Calculated properties

formula  space group  system  experimental value  functional  result
Ni2Ir  I4/mmm, #139  -  -  HSE06  computed energy gap 0.0 eV
ZnPt2Fe  P4/mmm, #123  (110) surface, 9.8 Å thick layer  -  SevenNet-0 (machine-learned potential)  surface formation energy 1.0 J/m²
trimanganese silicide (Mn3Si)  Fm-3m, #225  -  volume 11.67 Å³/atom (diffraction)  MACE-MPA-0 (machine-learned potential)  cell volume per atom 11 Å³/atom
delta-Ni2Al3  -  -  -  PBEsol+DMFT  largest long-lived d-shell local moment in the paramagnetic state 0.034 μB; largest instantaneous d-electron local moment 0.937 μB
HgLiCsSe2  C2/m, #12  neutral Se vacancy, 30 atoms per supercell  -  PBEsol+D3(BJ)  computed max. energy gap near EF 1.754 eV; computed HOMO-LUMO energy gap ΔEHL 1.754 eV
Zn2CdSe2Te  Cm, #8  substitutional S on the Se site (next to 4 Zn), on 1 of 12 sublattice sites  -  PBEsol  energy of substitution -0.2 eV
U3As4  I-43d, #220  substitutional Pb on the As site, on 1 of 16 sublattice sites  -  PBEsol  energy of substitution 2.5 eV
Ca2CoTeO6  P21/c  -  a = 5.457 Å (295 K, X-ray and neutron powder diffraction, on the paper's own axes)  r2SCAN  lattice parameter a 5.433 angstrom; b 5.601 angstrom; lattice constant c 9.405 angstrom